Computed values

## C49 HfSi₂ [Cmcm]
r²SCAN results
atomic volume: 16.2 A^3/atom
observed: volume 16.23 Å³/atom (diffraction)

## Ca₂Mn₂C₃ [C2/m]
r²SCAN results
atomic volume: 13.2 A^3/atom

## La₃V₄Fe₃ [P3̄m1]
r²SCAN results
atomic volume: 21.6 A^3/atom

## Nb₂VO₄ [Pbcn]
r2SCAN+U results
atomic volume: 11.5 A^3/atom

## MgBeS2 [P41212]
r2SCAN+rVV10 results
atomic volume: 18.6 A^3/atom

## GaTi₃O₆ [P1]
r2SCAN+U results
atomic volume: 12.2 A^3/atom

## BaSn2AsN [Pna21]
r2SCAN+rVV10 results
atomic volume: 27.4 A^3/atom

## Zn3CoTaN4 [P-1]
r²SCAN results
atomic volume: 12.0 A^3/atom

## ErYSeO6 [P312]
r2SCAN+rVV10 results
atomic volume: 12.6 A^3/atom

## MgB₂C₄ [C2/c]
r²SCAN results
atomic volume: 9.6 A^3/atom

## Mg₃NTe₂ [I4/mmm]
r2SCAN+rVV10 results
atomic volume: 20.8 A^3/atom

## BiNi₂AlO₆ [Imma]
r2SCAN+U+rVV10 results
atomic volume: 11.5 A^3/atom

## KCo₄O₈ [I4/m]
r²SCAN results
atomic volume: 9.7 A^3/atom

## RuInAs₂ [P2₁/c], non-spin-polarized
r2SCAN+rVV10 results
atomic volume: 19.0 A^3/atom

## MnFeH₂ [P4/mmm]
GGA-PBEsol results
atomic volume: 6.0 A^3/atom

## NiV₂O₅ [C2/c]
r2SCAN+U results
atomic volume: 11.9 A^3/atom

## TiGaSn [I4/mmm]
r²SCAN results
atomic volume: 19.5 A^3/atom

## Ni₂Si [P6̄2m]
r²SCAN results
atomic volume: 10.7 A^3/atom
observed: Ni2Si (P63/mmc): volume 10.51 Å³/atom (diffraction)

## MnFePt2 [P4/mmm]
r²SCAN results
atomic volume: 14.3 A^3/atom

## Mn₃Ni₂Be₂₀Al₅ [C2]
GGA-PBEsol results
atomic volume: 9.0 A^3/atom

## Mn₂₃Be₆ [R3m]
r²SCAN results
atomic volume: 12.7 A^3/atom

## wurtzite AlN [P6₃mc]
r²SCAN results
atomic volume: 10.4 A^3/atom
observed: volume 10.43 Å³/atom (diffraction)

## Hf₄TaBC₄ [I4/m]
r²SCAN results
atomic volume: 12.4 A^3/atom

## AlMo₄N₅ [R3m]
r²SCAN results
atomic volume: 9.7 A^3/atom